DFT results

Task: estimate the r2SCAN+rVV10 result for rock salt HgS (#225) (remark: doubtful).
Answer: extinction coefficient at 589 nm 0.464

Q: What does r2SCAN give for the (100) surface of Rb₂RuCl₄Br₂ (#139) (d_slab = 10.7 Å)?
A: The electron affinity is 5.81 eV.

Task: estimate the PBEsol result for the (110) surface of MnCo₅ (#123) (d_slab = 10.3 Å) (remark: doubtful).
Answer: density of states within about 0.2 eV of the Fermi level 1.276 states/eV per atom, spin polarisation near the Fermi level -49.46 % and largest spin moment on one atom 3.406 μB

Task: estimate the PBEsol+SOC result for Li₃NdBi₂ (#164).
Answer: density of states within about 0.2 eV of the Fermi level 0.868 states/eV per atom, largest spin moment on one atom 3.086 μB and largest orbital moment on one atom, in size 2.259 μB

Task: estimate the PET-OMat-S (machine-learned potential) result for the (100) surface of Zr2Al3 (Fdd2) (4.8 Å film).
Answer: surface energy 1.68 J/m²

Q: What does B1WC give for the neutral point defect Cuᵢ in Na₂MnSnSe₄ (#81) (supercell of 32 atoms)?
A: The largest spin moment on one atom is 4.382 μB.

Q: What does TASK give for the (001) surface of FeSeS (#198) (d_slab = 13.8 Å)?
A: The ionization potential is 4.85 eV.

Q: What does PBEsol give for MgMnRhPt (F-43m) (remark: without LO-TO splitting)?
A: The top optical phonon is 321 cm⁻¹.

Task: estimate the WC result for the (11-20) surface of SrHOBr (P63mc) (6.2 Å film).
Answer: calculated band gap 4.39 eV

Task: estimate the LDA result for the neutral point defect V_Mg (site 1 of 4) in Mg₇CuO₈ (#123) (supercell size: 32 atoms, reference: pure elements) (remark: doubtful: a missing or small moment may come from starting with too little spin, or none).
Answer: defect formation energy 5.81 eV

Task: estimate the DSH result for the neutral point defect V_B in MgB₂GeO₆ (#148) (supercell of 40 atoms) (remark: doubtful).
Answer: calculated widest gap near the Fermi level 5.560 eV

Q: What does SevenNet-0 (machine-learned potential) give for Ti5Cu (Cmmm)?
A: The volume is 16.3 Å³ per atom.

Task: estimate the HSE06 result for a (110)-oriented slab of Sc₂HfGa (ca. 9 Å thick, in the ordered crystal's own setting, outermost Ga sites occupied by In).
Answer: work function 3.84 eV

Task: estimate the r2SCAN-L result for Zr3Co2PtAl3 (P-62m).
Answer: density of states within about 0.2 eV of the Fermi level 0.575 states/eV per atom

Task: estimate the r2SCAN+rVV10 result for V4Rh4Co (I4/mmm).
Answer: density of states within about 0.2 eV of the Fermi level 0.940 states/eV per atom

Task: estimate the PBEsol+DMFT result for the point defect Ta_V in VMoN₂ (#187) (1/9 substitution).
Answer: largest lasting moment of a d shell in the paramagnet 0.141 μB and largest instantaneous moment of a d shell 1.704 μB

Q: What does PBEsol give for a neutral Ga-on-Y antisite (next to 1 O) in Y4AuGaO (P21/m) (28-atom cell, from the pure elements)?
A: The defect formation energy is 1.25 eV.

Q: What does HSE06 give for the point defect Zn_Al in beta-Al₂TiO₅ (1/12 substitution) (remark: doubtful: it includes the strain energy of another functional's geometry)?
A: The substitution energy is 6.82 eV.

Task: estimate the TPSS result for the point defect P_Te (4-fold site) in Rh₃Te₈ (#148) (1/24 substitution).
Answer: density of states within about 0.4 eV of the Fermi level 0.305 states/eV per atom

Q: What does MACE-MPA-0 (machine-learned potential) give for CaZnS2 (Pmmn)?
A: The volume is 20.0 Å³ per atom.

Task: estimate the r2SCAN+D3(BJ) result for the neutral point defect V_In in Mg₆ZnIn₂ (#189) (supercell size: 27 atoms, reference: pure elements) (remark: doubtful).
Answer: defect formation energy 1.30 eV

Task: estimate the TM result for Pt₅Sn (#65).
Answer: density of states within about 0.4 eV of the Fermi level 0.790 states/eV per atom

Q: What does HISS+SOC give for the (11-20) surface of K2PbSnAs2 (P3m1) (10.5 Å film)?
A: The calculated smallest direct gap is 0.929 eV.

Q: What does PBEsol give for a (101)-oriented slab of Sr₃Ca₄ (thickness ≈ 9 Å, indexed as {710} in the underlying cubic cell)?
A: The work function is 2.71 eV.

Task: estimate the SG4 result for VRh (P4/mmm).
Answer: volume 13.2 Å³ per atom
Measurements on it find a volume of 13.58 Å³/atom (diffraction).

Task: estimate the r2SCAN result for InAl₃AsSb₃ (#1).
Answer: lattice constant a 4.343 Å, lattice constant b 7.510 Å and lattice constant c 7.534 Å

Q: What does r2SCAN give for Mg2Cr2Fe4B7C (Fmm2) (middle pair) (remark: doubtful: the cells may be in different spin or electronic states, so their differences needn't come from the stated change)?
A: The density of states within about 0.4 eV of the Fermi level is 0.440 states/eV per atom, the spin polarisation near the Fermi level is 0.94 % and the net spin moment of the cell is 17.4 μB.

Task: estimate the r2SCAN result for ZnAl₂O₄ (#63).
Answer: mean electron mass 0.35 electron masses

Q: What does r2SCAN give for the (100) surface of RhSbO₄ (#109) (d_slab = 9.8 Å)?
A: The mean distance to the nearest neighbour is 1.973 Å, the distance between the film's outermost nuclei is 9.078 Å and the shortest distance between two atoms is 1.925 Å.

Q: What does rev-vdW-DF2 give for CsRb₂K₂LiBi₂ (#166)?
A: The volume is 43.5 Å³ per atom.

Q: What does LDA give for Sr2CuOsO6 (I4/m)?
A: The density of states within about 0.2 eV of the Fermi level is 0.759 states/eV per atom and the largest spin moment on one atom is 0.001 μB.

Task: estimate the r2SCAN result for the point defect Bi_Te in Cu₃NbS₂Te₂ (#35) (1/8 substitution).
Answer: lattice constant a 8.004 Å, lattice constant b 8.220 Å, lattice constant c 5.709 Å, mean distance from the doped site to its 4 nearest neighbours 2.723 Å and change in volume per atom -0.025 %